Crystal  Space group  System  Functional  Remark  Result  lab value
tetragonal Ni₅Ga₂Sb (100)  I4/mmm  3.7 Å film  r2SCAN meta-GGA  -  work function 4.5 eV  -
Sr2Pd  I4/mcm  (101) surface, 7.6 Å film  r2SCAN meta-GGA  doubtful: the cell's symmetry or starting geometry may have kept it from a lower structure  work function 2.7 eV  -
CaVO3  -  (100) film, about 8 Å thick  DFT (PBEsol)  -  magnetic moment 0.1 μB per atom  -
monoclinic gadolinium pyrosilicate (010)  P2₁/c  5.5 Å film  DFT (PBEsol)  -  magnetic moment 1.3 μB per atom  -
monoclinic ordered In₀.₆₂₅Ga₀.₃₇₅P  Cm  -  DFT-LDA  -  calculated widest gap near the Fermi level 0.566 eV; calculated gap between filled and empty levels 0.566 eV  -
orthorhombic MoVSe₄  Pmma  Cl substituting for Se (next to 1 Mo and 2 V), 12.5% Cl  r2SCAN+rVV10  -  density of states within about 0.4 eV of the Fermi level 0.261 states/eV per atom; spin polarisation near the Fermi level -14.26 %; net spin moment of the cell 0.776 μB; largest spin moment on one atom 0.808 μB  -
Magnéli phase Ti₆O₁₁  P1̄  F substituting for O (site 1 of 11), 1 in 22  r2SCAN meta-GGA  -  substitution energy 0.4 eV  -
PtAg7  Fm-3m  neutral Pt vacancy, 32-atom cell, Pt-rich  MACE-MPA-0 (machine-learned potential)  -  formation energy 1.1 eV  -
monoclinic Ir₁₆NiPt  C2/m  -  MACE-MPA-0 (machine-learned potential)  -  volume 14 Å³ per atom  -
trigonal YHBrI  P3̄m1  nanosheet, 2 layers  HSE06+D3  -  height between the outermost atoms 11.75 Å; mean spacing of the layers 7.867 Å  -
tetragonal CrRu₅Si₄  P4/mmm  -  DFT-LDA  not the ground state  density of states within about 0.2 eV of the Fermi level 0.424 states/eV per atom; largest spin moment on one atom 0.529 μB  -
orthorhombic Ca₆Au₅Cu  Cmmm  neutral Ca antisite on the Au site (site 1 of 3), 36-atom cell, from the pure elements  DFT (PBEsol)  doubtful  formation energy 1.8 eV  -
orthorhombic Zr₃AlC  Cmcm  -  r2SCAN+SOC  doubtful: it includes the strain energy of another functional's geometry  formation energy -0.7 eV per atom  -
monoclinic GdCoC₂  Cc  -  r2SCAN meta-GGA  -  volume 12 Å³ per atom  -
cubic AuAgSb (110)  F4̄3m  9.1 Å film  optB88-vdW  doubtful: it includes the strain energy of another functional's geometry  surface energy 0.7 J/m²  -
hexagonal SrAgBi (112̄0)  P6₃mc  4.9 Å film  MACE-MPA-0 (machine-learned potential)  doubtful  surface energy 0.6 J/m²  -
tetragonal europium dicarbide  I4/mmm  -  SCAN+rVV10  -  magnetic moment 2.3 μB per atom  EuC2 (C2/c): saturation moment per atom = 2.233 μB (ceramic, 2.5 K, vibrating sample magnetometry up to 14 T)
hexagonal Mg₃Pd₂AuGa₃  P6̄2m  Cu substituting for Mg, 1 in 9  HSE06 hybrid DFT  -  density of states within about 0.4 eV of the Fermi level 0.272 states/eV per atom  -
zircon-type LuVO4  I41/amd  (100) surface, 7.0 Å film  HSE06 hybrid DFT  -  surface energy 0.6 J/m²  -
hexagonal Sc₄SnC₂Se (112̄0)  P6̄m2  5.1 Å film  HSE06 hybrid DFT  -  calculated smallest direct gap 0.571 eV  -
monoclinic ScPdGa₄  P2₁/m  -  r2SCAN+SOC  -  density of states within about 0.4 eV of the Fermi level 0.271 states/eV per atom  -
rhombohedral Ta₃V₃Rh₂ (101̄0)  R32  6.0 Å film  optB88-vdW  -  work function 3.8 eV  -
monoclinic Ga₂Ge₂O₇ (010)  P2₁/c  14.6 Å film  r2SCAN+D3(BJ)-ATM  -  ionization energy 8.1 eV  -
trigonal MoZnInF₆  P312  -  HSE06 hybrid DFT  -  calculated widest gap near the Fermi level 3.765 eV; calculated gap between filled and empty levels 3.765 eV; largest spin moment on one atom 2.615 μB  -